Computed values

Task: estimate the SCAN result for LiNO3 in R-3c.
Answer: cell parameter a 4.662 Å and unit-cell parameter c 14.878 Å
In experiments on it, a = 4.692, c = 15.206 Å (calcite type (NaNO3 structure), hexagonal cell, 293 K).

Q: What does HSEsol give for La3CuO2S3 in Pnma?
A: The theoretical smallest direct band-gap energy E_g,dir is 1.74 eV.

Q: What does SCAN give for C14 TiCr2 in P63/mmc?
A: The cell parameter a is 4.840 Å and the unit-cell parameter c is 7.766 Å.
Experiment gives it a = 4.932 Å (hexagonal).

Q: What does HSEsol give for hexagonal Na3Sb in P63/mmc?
A: The theoretical smallest direct band-gap energy E_g,dir is 1.01 eV.
Experiment gives it a band gap of 1.1 eV (hexagonal, n-type photocathode).

Task: estimate the PBE0 result for 1T-ZrS2 in P-3m1 (remark: of the electrons alone, at long wavelengths).
Answer: real part of the refractive index 2.46 and optical anisotropy Δn 0.903
Experimentally, it has a refractive index of 3.14 (in the basal plane).

Task: estimate the optB88-vdW result for InPS4 in I-4.
Answer: cell parameter a 5.671 Å and unit-cell parameter c 9.170 Å
In the lab, InPS4 (I-4) shows a = 5.623, c = 9.058 Å (diffraction).

Task: estimate the SCAN result for CsLiSO4 in Pnma.
Answer: formation energy per atom -2.10 eV/atom

Task: estimate the DFT-PBEsol result for Lu2O3 in Ia-3.
Answer: average volume per atom 13.7 Å^3/atom
Experimentally, Lu2O3 (Ia-3) has a volume of 14.04 Å³/atom (diffraction).

Task: estimate the revPBE+D3 result for antifluorite Rb2S.
Answer: formation energy per atom -1.09 eV/atom
Experimentally, it has a formation enthalpy of -362 kJ/mol (298 K, thermochemical tables).

Task: estimate the r2SCAN+D3 result for orthorhombic GeSe (remark: D3 may have made this false).
Answer: theoretical band gap 1.08 eV
Experimentally, it has a band gap of 1.0 eV (single crystal, optical absorption).

Task: estimate the DFT (LDA) result for TiMn2 in P63/mmc.
Answer: cell parameter a 4.625 Å and unit-cell parameter c 7.663 Å
Experiment gives it a = 4.81, c = 7.88 Å (MgZn2 type (C14)).

Task: estimate the r2SCAN+rVV10 result for mixed-valence perovskite CsAuI3.
Answer: cell parameter a 8.216 Å and unit-cell parameter c 11.992 Å
When CsAuI3 (I4/mmm) is measured, a = 8.285, c = 12.085 Å (tetragonal distorted perovskite, single crystal, 298 K, single-crystal X-ray diffraction).